compound, space group, case, method, remark, highest Γ-point phonon frequency [1/cm], lab value
tetragonal Br1 C1 N1, I4mm, at a pressure of 4 GPa, r²SCAN+D3(BJ), without LO-TO splitting, 2253, "Br1 C1 N1 (Pmmn) at ambient pressure: highest zone-centre phonon = 2190 cm⁻¹ (polycrystal, 78 K, Raman)"
BaSc2S4O12, P-1, -, MACE-MPA-0 (machine-learned potential), without LO-TO splitting, 948, -
monoclinic Al5 As2 P3, C2, -, GGA-PBEsol, without LO-TO splitting, 426, -
orthorhombic Al2 Ni1 Pt4 Ru3, Amm2, -, GGA-PBEsol, without LO-TO splitting, 338, -